First-principles data

| compound | space group | system | functional | result | observed |
|---|---|---|---|---|---|
| monoclinic Hf$_{4}$Ti$_{3}$IrSi$_{8}$ | Pm | point defect V$_\text{Si}^{0}$ (site 6 of 8), 32-atom supercell | r2SCAN+rVV10 | density of states within about 0.4 eV of the Fermi level 0.412 states/eV per atom | - |
| rhombohedral Sb | - | - | revPBE | density of states within about 0.4 eV of the Fermi level 0.182 states/eV per atom | - |
| cubic ZrNi$_{2}$ | Fd-3m | point defect Ni$_\text{Zr}^{0}$, 24-atom supercell | r²SCAN | density of states within about 0.4 eV of the Fermi level 0.848 states/eV per atom | - |
| monoclinic TiTa$_{2}$Nb$_{2}$N$_{5}$ | C2/m | point defect O$_\text{N}$ (next to 2 Nb, 3 Ta and 1 Ti), x_O = 20% | r²SCAN | density of states within about 0.4 eV of the Fermi level 0.328 states/eV per atom | - |
| trigonal ordered SnS$_{1.5}$Te$_{0.5}$ | P3m1 | point defect Te$_\text{Sn}^{0}$ (next to 6 S), 24-atom supercell | rev-vdW-DF2 | density of states within about 0.4 eV of the Fermi level 0.295 states/eV per atom | - |
| rhombohedral Ti$_{3}$NbN$_{4}$ | R-3m | - | GGA-PBE | density of states within about 0.4 eV of the Fermi level 0.393 states/eV per atom | - |
| orthorhombic TiVMn$_{2}$B$_{2}$ | Fmm2 | - | revTPSS | density of states within about 0.4 eV of the Fermi level 0.804 states/eV per atom; spin polarisation near the Fermi level 5.88 %; largest spin moment on one atom 0.619 μB | - |
| A15 Nb$_{3}$Ga | Pm-3n | - | r2SCAN+SOC | density of states within about 0.4 eV of the Fermi level 1.186 states/eV per atom | - |
| Ti2Ga2SnGe | P4mm | - | optB88-vdW | density of states within about 0.4 eV of the Fermi level 0.576 states/eV per atom | - |
| tetragonal Ba$_{5}$Si$_{3}$ | P4/ncc | point defect Ga$_\text{Si}$ (next to 1 Si), sublattice concentration 1/12 | r²SCAN | density of states within about 0.4 eV of the Fermi level 0.551 states/eV per atom | - |
| rhombohedral TiZrCN | R3m | point defect V$_\text{Ti}^{0}$, 28-atom supercell | TPSS | density of states within about 0.4 eV of the Fermi level 0.211 states/eV per atom | - |
| tetragonal Ba$_{4}$TiFeTa$_{2}$O$_{12}$ | I4/mmm | - | r²SCAN | density of states within about 0.4 eV of the Fermi level 0.160 states/eV per atom; spin polarisation near the Fermi level -84.98 %; largest spin moment on one atom 3.843 μB; energy of mixing from Ba2FeTaO6 and Ba2TiTaO6 in the P4/mmm structure -34.60 meV/atom | - |
| monoclinic Ir$_{9}$Ag$_{2}$Cu | Pm | - | GGA-PBE | density of states within about 0.4 eV of the Fermi level 1.003 states/eV per atom | - |
| orthorhombic Ge$_{2}$SiC | Pmn2$_{1}$ | - | LDA | density of states within about 0.4 eV of the Fermi level 0.259 states/eV per atom | - |
| orthorhombic Nb$_{2}$CN | Imm2 | point defect B$_\text{C}$, x_B = 12.5% | LAK | density of states within about 0.4 eV of the Fermi level 0.527 states/eV per atom | - |
| SrRuO3 | Imma | - | r²SCAN | density of states within about 0.4 eV of the Fermi level 0.287 states/eV per atom; spin polarisation near the Fermi level -87.08 %; largest spin moment on one atom 1.125 μB | SrRuO3 (Pnma): ordered moment 1.4 μB (for Ru, at a low temperature, by neutron diffraction, on a powder) |